First-principles data

NiPdSi2 (space group Pmm2) by HSEsol -> calculated band gap 0.00 eV
W3MoCo2 (space group Fmm2) by PBEsol -> bulk modulus 314 GPa
GeSe (space group R-3m) by HSE06 -> calculated band gap 0.23 eV; vs expt.: GeSe (Pnma): band gap 1.0 eV (single crystal, optical absorption)
AlAg4 (space group Cmmm) by PET-OMat-S (machine-learned potential) (remark: without LO-TO splitting) -> highest zone-center phonon frequency 266 cm-1